Crystal & Symmetry & Method & Remark & Result & measured \\
\hline
BaRhO$_3$ & C2/m & r2SCAN meta-GGA & - & largest atomic moment 0.59 μB; magnetisation 0.17 T; size of the spin polarisation at Fermi level 100 %; lead of parallel spins over the best other order 14 meV per magnetic atom & - \\
ordered Zr$_{0.75}$Ti$_{0.25}$N & Pm$\bar{3}$m & r2SCAN meta-GGA & the magnetic order is undecided & largest atomic moment 0.28 μB; magnetisation 0.00 T; size of the spin polarisation at Fermi level 0.00 %; lead of parallel spins over the best other order -2.5 meV per magnetic atom & - \\
Fe$_7$Co$_2$ & P$\bar{3}$m1 & rev-vdW-DF2 & - & largest atomic moment 2.62 μB; magnetisation 2.40 T; size of the spin polarisation at Fermi level 2 %; lead of parallel spins over the best other order 86 meV per magnetic atom & - \\
Ba$_2$SrOsO$_6$ & P$\bar{1}$ & r2SCAN meta-GGA & - & largest atomic moment 0.84 μB; magnetisation 0.00 T; size of the spin polarisation at Fermi level 0.00 %; lead of parallel spins over the best other order -7 meV per magnetic atom & - \\
Ho$_2$V$_2$O$_7$ & Fd$\bar{3}$m & r2SCAN+rVV10 & 4f moments left out & largest atomic moment 0.83 μB; magnetisation 0.19 T; lead of parallel spins over the best other order 9 meV per magnetic atom & - \\
Y$_{16}$Al$_{15}$TiO$_{48}$ & P$\bar{1}$ & r2SCAN0 & the magnetic order is undecided & largest atomic moment 0.67 μB; magnetisation 0.01 T & - \\
TlFeSe$_2$ & C2/m & r2SCAN meta-GGA & - & largest atomic moment 3.28 μB; magnetisation 0.00 T & ordered moment = 2.1 μB (for Fe, moment perpendicular to chain) \\
Ca$_7$InNb$_8$F$_{48}$ & P$\bar{1}$ & r2SCAN meta-GGA & the magnetic order is undecided & largest atomic moment 0.46 μB; magnetisation 0.07 T; size of the spin polarisation at Fermi level 100 %; lead of parallel spins over the best other order 1 meV per magnetic atom & - \\
Ti$_2$P$_5$O$_{16}$ & P2/c & r2SCAN meta-GGA & the magnetic order is undecided & largest atomic moment 0.37 μB; magnetisation 0.04 T; lead of parallel spins over the best other order 0.0 meV per magnetic atom & - \\
Fe3Ir2 & I4/mmm & r2SCAN meta-GGA & - & largest atomic moment 3.33 μB; magnetisation 1.27 T; size of the spin polarisation at Fermi level 10 %; lead of parallel spins over the best other order -16 meV per magnetic atom & - \\
Ca$_2$Cu$_3$O$_5$ & Cmmm & r2SCAN+rVV10 & - & largest atomic moment 0.51 μB; magnetisation 0.00 T & - \\
Ti5Cr & Cmmm & r2SCAN meta-GGA & - & largest atomic moment 3.18 μB; magnetisation 0.00 T; size of the spin polarisation at Fermi level 0.00 %; lead of parallel spins over the best other order -48 meV per magnetic atom & - \\
NaBa17Ca9O27 & Cm & PBE0 & the magnetic order is undecided & largest atomic moment 0.32 μB; magnetisation 0.01 T & - \\
Mg2Mn3O8 & P63mc & HSE06 hybrid DFT & the magnetic order is undecided & largest atomic moment 2.59 μB; magnetisation 0.80 T & - \\
Zr$_3$BiTe & P4/nmm & r2SCAN meta-GGA & - & largest atomic moment 0.60 μB; magnetisation 0.00 T; size of the spin polarisation at Fermi level 0.00 %; lead of parallel spins over the best other order -35 meV per magnetic atom & - \\
β-MnO$_2$ & P4$_2$/mnm & r2SCAN meta-GGA & - & largest atomic moment 2.39 μB; magnetisation 0.00 T; lead of parallel spins over the best other order -59 meV per magnetic atom & ordered moment = 2.34 μB (for Mn) \\
CoNb8Mo3O32 & P1 & r2SCAN meta-GGA & the magnetic order is undecided & largest atomic moment 1.02 μB; magnetisation 0.06 T; lead of parallel spins over the best other order 0.0 meV per magnetic atom & - \\
PtGaO$_4$ & Cmmm & r2SCAN meta-GGA & the magnetic order is undecided & largest atomic moment 0.18 μB; magnetisation 0.00 T; size of the spin polarisation at Fermi level 0.00 %; lead of parallel spins over the best other order -2 meV per magnetic atom & - \\
Mn4Co8Ga3Si & R-3m & r2SCAN meta-GGA & the magnetic order is undecided & largest atomic moment 2.97 μB; magnetisation 1.15 T; size of the spin polarisation at Fermi level 48 %; lead of parallel spins over the best other order 2 meV per magnetic atom & - \\
Mn6AlGe & C2/m & r2SCAN meta-GGA & - & largest atomic moment 3.54 μB; magnetisation 0.00 T; size of the spin polarisation at Fermi level 0.00 % & - \\
Mn$_3$Zn$_{11}$ & Immm & r2SCAN meta-GGA & the magnetic order is undecided & largest atomic moment 3.87 μB; magnetisation 0.00 T; size of the spin polarisation at Fermi level 0.00 %; lead of parallel spins over the best other order -6 meV per magnetic atom & - \\
Co$_5$Pt$_4$ & I4/mmm & r2SCAN meta-GGA & - & largest atomic moment 2.17 μB; magnetisation 1.15 T; size of the spin polarisation at Fermi level 69 %; lead of parallel spins over the best other order 96 meV per magnetic atom & - \\
Zn3Sn4VP16O48 & P2 & r2SCAN meta-GGA & the magnetic order is undecided & largest atomic moment 2.19 μB; magnetisation 0.04 T; lead of parallel spins over the best other order 0.0 meV per magnetic atom & - \\
UBr3F & C2/m & r2SCAN+D4 & - & largest atomic moment 1.55 μB; magnetisation 0.16 T; lead of parallel spins over the best other order 1 meV per magnetic atom & - \\
Ca2FeRuB2 & P-4m2 & r2SCAN+rVV10 & - & largest atomic moment 1.98 μB; magnetisation 0.21 T; size of the spin polarisation at Fermi level 51 %; lead of parallel spins over the best other order 10 meV per magnetic atom & - \\
Sc$_2$CoGe$_2$ & C2/m & r2SCAN meta-GGA & - & largest atomic moment 0.98 μB; magnetisation 0.00 T; size of the spin polarisation at Fermi level 0.00 %; lead of parallel spins over the best other order -7 meV per magnetic atom & - \\
Ni$_5$P & C2/m & r2SCAN meta-GGA & - & largest atomic moment 0.16 μB; magnetisation 0.08 T; size of the spin polarisation at Fermi level 23 % & - \\
NiIn$_{15}$Sb$_8$P$_8$ & C2 & r2SCAN+rVV10 & - & largest atomic moment 0.83 μB; magnetisation 0.00 T; size of the spin polarisation at Fermi level 0.00 %; lead of parallel spins over the best other order -27 meV per magnetic atom & - \\
Ni$_7$Zn & Fm$\bar{3}$m & r2SCAN meta-GGA & - & largest atomic moment 0.81 μB; magnetisation 0.58 T; size of the spin polarisation at Fermi level 65 %; lead of parallel spins over the best other order 46 meV per magnetic atom & - \\
NiZr2Te4 & P-3m1 & r2SCAN+rVV10 & the magnetic order is undecided & largest atomic moment 0.74 μB; magnetisation 0.00 T; size of the spin polarisation at Fermi level 50 %; lead of parallel spins over the best other order 2 meV per magnetic atom & - \\
YbB2 & P6/mmm & r2SCAN meta-GGA & the magnetic order is undecided & largest atomic moment 0.39 μB; magnetisation 0.00 T; size of the spin polarisation at Fermi level 0.00 %; lead of parallel spins over the best other order -1 meV per magnetic atom & - \\
Pu$_2$ZnBi$_4$ & P$\bar{4}$m2 & r2SCAN meta-GGA & - & largest atomic moment 5.17 μB; magnetisation 0.00 T; size of the spin polarisation at Fermi level 0.00 %; lead of parallel spins over the best other order -42 meV per magnetic atom & - \\